First-principles data

We ran DFT (PBEsol) on Al₂GaBN₄ [P3m1] (at 3 GPa) and found that its lattice parameter a is 3.000 angstrom, its lattice parameter c is 9.726 angstrom, its ρ is 4.175 g/cm3, its mean nearest-neighbour distance is 1.764 angstrom, its distance from gallium to the closest atom in its first coordination shell is 1.885 angstrom and its first-shell Ga bond distance (max.) is 1.925 angstrom.

We ran PET-OMat-S (machine-learned potential) on WMoS4 [P-3m1] (remark: doubtful: it includes the strain energy of another functional's geometry) and found that its formation energy from the elements is -0.8 eV/atom.

We ran r2SCAN meta-GGA on Al₂NP [P4̄m2] (with the lattice vectors of Ga₂NP) (remark: without LO-TO splitting) and found that its top zone-centre optical mode is 496 cm⁻¹.

We ran GW (G₀W₀@PBE) on BiSbCl3I3 [P3] and found that its theoretical VBM–CBM gap is 3.2 eV.

When Pb₂SiC₂ [R3m] is calculated with DFT-LDA, the V/N is 18 Å3/atom.

When rhombohedral GeTe is calculated with rSCAN, the electron band mass is 0.20 m₀.

We ran HSE06@PBE on In₂AgRbBr₈ [P1̄] and found that its theoretical direct gap Eg,dir is 1.958 eV.

When MoNb₂Ge₂Si₄ [Cm] is calculated with PET-OMAD-S (machine-learned potential), the formation energy from the elements is -0.5 eV/atom.

When T1-phase NbNaO₃ is calculated with DFT (PBEsol), the ρ is 4.624 g/cm3, the mean nearest-neighbour distance is 2.074 angstrom, the lattice parameter a is 7.721 angstrom, the cell parameter along the b axis is 7.806 angstrom, the lattice parameter c is 7.812 angstrom and the avg. 1NN shell distance (Na site) is 2.596 angstrom. When NbNaO3 (orthorhombic, Pbcm) is measured, the density is 4.55 g/cm³.

We ran PET-OMat-S+D3(BJ) (machine-learned potential) on HfSSe [P3̄m1] (at 8 GPa) (remark: without LO-TO splitting) and found that its top zone-centre optical mode is 354 cm⁻¹.

When TaInBa₂O₆ [P4/mmm] (-1% (110) biaxial strain) is calculated with PET-OMat-S (machine-learned potential), the V/N is 15 Å3/atom.

When HgBe₃O₄ [I4̄2m] is calculated with revPBE, the electron band mass is 0.30 m₀.

When Ni₆ScO₈ [P1̄] is calculated with PBE+U, the V/N is 13 Å3/atom.

We ran BLYP on cubic PbTiO3 [Pm-3m] and found that its V/N is 13 Å3/atom. When PbTiO3 (P4mm) is measured, the volume is 12.67 Å³/atom (158 K, diffraction).

When Mn₂SSe [P6̄m2] (at 5 GPa) is calculated with r2SCAN meta-GGA (remark: doubtful: the result may owe much to the strain of another method's geometry), the average DOS within approximately ±0.2 eV of the Fermi level is 0.091 states/eV per atom and the highest spin magnetic moment among all atomic sites is 3.749 μB.

We ran SCAN on BiPb [P4/mmm] (biaxially strained by -3% in the (110) plane, cell otherwise fixed) and found that its average DOS within approximately ±0.2 eV of the Fermi level is 0.489 states/eV per atom and its average Fermi velocity is 11.64 10⁵ m/s.